Simulation summary

As measured, unstrained Si (diamond, Fd-3m) has a smallest direct gap of 3.4 eV (approximate). With GGA-PBEsol, we obtain for hexagonal diamond Si (P6$_{3}$/mmc) (-1% equibiaxial strain in (10$\bar{1}$0)) (remark: doubtful: the gap is so narrow that the bands may be crossed or inverted) a computed lowest direct bandgap of 0.840 eV. Calculations on Ca4As2S (P3m1) with DFT-LDA yield a ΔE$_{f}$ of -1.1 eV atom⁻¹. With r²SCAN+rVV10+SOC, we obtain for ordered In$_{0.25}$Ga$_{0.75}$S (P3m1) a computed VBM–CBM gap of 1.7 eV. Calculations on TaVO$_{4}$ (P$\bar{4}$2$_{1}$m) (FM spin arrangement) with DFT-LDA yield an electronic DOS in a window of about ±0.4 eV centered on the Fermi energy of 0.366 states/eV per atom, a degree of spin polarisation around E$_{F}$ of 85.42 % and a largest local magnetic moment (spin contribution) of 1.673 Bohr magnetons. Calculations on CaAu$_{2}$O$_{4}$ (I4$_{1}$/a) (in the SrAu$_{2}$O$_{4}$ lattice) with PW91 (remark: doubtful) yield a hole effective mass (harmonic mean over directions) of 2.542 mₑ. With revPBE, we obtain for TiMoN2 (P-3m1) a minimum optical phonon frequency ω$_{min}$ at the Γ point (imaginary modes negative) of 218.1 1/cm. Calculations on La$_{2}$FeAlO$_{6}$ (P4/mmm) (10 GPa) with r²SCAN yield a computed VBM–CBM gap of 0.0 eV. With GGA-PBEsol, we obtain for NaAgZnO2 (I4mm) (at 7.5 GPa) a V/N of 13 Å³/atom. Calculations on ordered W$_{0.25}$Mo$_{0.75}$STe (Pm) (-1.5% equibiaxial strain in (001)) with GGA-PBE (remark: doubtful) yield a m$_{e}$* of 0.57 mₑ. In the lab, unstrained ZnO (P63mc) shows a highest zone-centre phonon of 551.7 cm⁻¹ (single crystal, 10 K, inelastic neutron scattering). Calculations on body-centered tetragonal ZnO (uniaxial strain ε = +1% along [001]) with RPBE (remark: without LO-TO splitting) yield a top zone-centre optical mode of 545 1/cm. Calculations on LiCdH$_{2}$ (P4/mmm) with SevenNet-l3i5 (machine-learned potential) yield a V/N of 11 Å³/atom. Experiment gives unstrained GaPO4 (P3121) a band gap of 7.1 eV. With rSCAN, we obtain for alpha-GaPO$_{4}$ (+2.4% equibiaxial strain in (0001)) a computed VBM–CBM gap of 4.9 eV. With PET-OMAD-S (machine-learned potential), we obtain for an atomically thin sheet of WSSe a minimum optical phonon frequency ω$_{min}$ at the Γ point (imaginary modes negative) of 195.5 1/cm. Calculations on alpha-BeCl2 (Ibam) (+4.5% uniaxial strain along [001]) with PET-OMAD-S+D3(BJ) (machine-learned potential) yield a strain-induced change in total energy of 9.261 meV/atom and a stress along the uniaxial loading direction (positive for tension) of 3.175 GPa. With PET-OMAD-S (machine-learned potential), we obtain for PbSn$_{4}$Se$_{5}$ (I4/mmm) an elastic stiffness c44 of 9.44 GPa, a VRH Poisson's ratio of 0.309, a polycrystalline P-wave velocity of 3.441 km s⁻¹, a speed of sound (shear waves, polycrystal) of 1.810 km s⁻¹ and a θ$_{D}$ from the mean sound velocity of 201.5 K. With GGA-PBEsol, we obtain for HfZrN2 (P4/mmm) (+1% uniaxial strain along [100]) a minimum optical phonon frequency ω$_{min}$ at the Γ point (imaginary modes negative) of 176.1 1/cm. With PET-MAD-S 1.6+D3(BJ) (machine-learned potential), we obtain for PbSiP$_{2}$ (R3m) (remark: without LO-TO splitting) a top zone-centre optical mode of 517 1/cm. Experiment gives Ga2O3 (Pna21) a smallest direct gap of 5.0 eV (ε (κ)). Calculations on κ-Ga2O3 (Pna21) with r²SCAN yield a computed lowest direct bandgap of 3.157 eV. With MACE-MPA-0+D3(BJ) (machine-learned potential), we obtain for ordered WS$_{0.5}$Se$_{1.5}$ (C2/m) a V/N of 20 Å³/atom. Calculations on WTi$_{3}$Se$_{2}$Te$_{6}$ (P3m1) with revPBE (remark: doubtful: it includes the strain energy of another functional's geometry) yield a ΔE$_{f}$ of -0.5 eV atom⁻¹. With SevenNet-0 (machine-learned potential), we obtain for CaMgO2 (Imma) a V/N of 12 Å³/atom. With EAM (force field), we obtain for TiMo$_{5}$ (P4/mmm) (uniaxial strain ε = -1% along [100]) a strain-induced change in total energy of 1.527 meV/atom and a stress along the uniaxial loading direction (positive for tension) of -3.087 GPa. With PET-OMat-S (machine-learned potential), we obtain for CaPt$_{5}$ (P6/mmm) (+1% equibiaxial strain in (11$\bar{2}$0)) a V/N of 19 Å³/atom. Calculations on ordered Zn$_{2}$Sn$_{0.5}$Si$_{0.5}$O$_{4}$ (I$\bar{4}$) with SevenNet-l3i5+D3(BJ) (machine-learned potential) yield a Hill-averaged shear modulus G$_{H}$ of 30.36 GPa, an aggregate Young's modulus Y (VRH) of 83.33 GPa, an elastic stiffness c11 of 127.2 GPa, an elastic stiffness c12 of 98.89 GPa, an elastic stiffness c13 of 96.29 GPa and an elastic stiffness c33 of 143.6 GPa.